Computed values

With LDA (VWN), we obtain for Sn2MoZrS4Se4 (P3m1) a density of states within about 0.4 eV of the Fermi level of 0.400 states/eV per atom. Calculations on La-123 (Cu3LaBa2O7) with DFT (r2SCAN) yield a longest distance from O to its first shell of neighbours of 1.981 Å. Calculations on NiPdPtMn (Pmmm) (applied [001]–[100] shear of +1.8%) with DFT (LDA) yield a density of states within about 0.2 eV of the Fermi level of 1.096 states/eV per atom, a mean Fermi velocity of 2.820 10⁵ m/s, a spin polarisation near the Fermi level of 18.86 % and a largest spin moment on one atom of 3.294 μB. With DFT-PBEsol, we obtain for SnCu2Ag (F-43m) a lowest optical phonon at the zone centre (negative if imaginary) of 102.5 cm⁻¹. With DFT-PBE, we obtain for VTaS8 (P422) a volume of 18.2 Å³ per atom. Calculations on B2NP (P-6m2) with rev-vdW-DF2 yield a hole mass (harmonic mean over directions) of 0.123 m_e, a shear modulus (Hill average) of 45.40 GPa, a Young's modulus (Hill average) of 117.1 GPa, an elastic constant C11 of 439.3 GPa and an elastic constant C12 of 228.1 GPa. With LDA+SOC, we obtain for YC2 (P6/mmm) a calculated band gap of 0.00 eV. In experiments on YC2 (I4/mmm), the band gap is 0 eV (a metal, no gap). With DFT-PBEsol, we obtain for D022 GaMn3 (ε_[100] = +1%, uniaxial) a calculated band gap of 0.00 eV. As measured, unstrained GaMn3 (tetragonal DO22, I4/mmm) has a band gap of 0 eV (a metal, no gap). Calculations on ReMo3S5Se3 (Pm) (uniaxially strained by +2% along [010], zero transverse strain) with PBE+D3(BJ) yield a mean distance to the nearest neighbour of 2.423 Å, a shortest distance from Re to its first shell of neighbours of 2.366 Å and a longest distance from Re to its first shell of neighbours of 2.506 Å. Calculations on Ti2PtNiSn2 (R3m) with MACE-MPA-0 (machine-learned potential) yield a shear modulus (Hill average) of 53.31 GPa, a Young's modulus (Hill average) of 140.7 GPa, an elastic constant C11 of 203.0 GPa, an elastic constant C12 of 97.14 GPa, an elastic constant C13 of 92.45 GPa and an elastic constant C33 of 201.1 GPa. With DFT-PBEsol, we obtain for LaScB2O6 (R-3) (+1.5% uniaxial strain along [11-20]) a volume of 11.7 Å³ per atom. Calculations on In4Te2SeS (P3m1) (P3m1 order with 12% unlike pairs) with PBE+D3(BJ) yield a calculated band gap of 0.17 eV. With DFT (LDA), we obtain for Bi2O2Se (I4/mmm) (+4.5% uniaxial strain along [001]) a calculated band gap of 0.47 eV. With DFT-PBEsol, we obtain for NbNaS3 (R3c) a density of 3.357 g/cm³, a mean distance to the nearest neighbour of 2.392 Å, a lattice constant a of 6.658 Å, a lattice constant c of 16.39 Å and a mean distance from the S site to its 2 nearest neighbours of 2.445 Å. Calculations on KO4Cl (F-43m) with PBE+D3(BJ) yield a volume of 17.7 Å³ per atom. Experiment gives it a volume of 17.37 Å³/atom (diffraction). With revPBE, we obtain for NbTi3N4 (Cmmm) (at the lattice parameters of Zr3NbN4) a density of states within about 0.2 eV of the Fermi level of 0.549 states/eV per atom.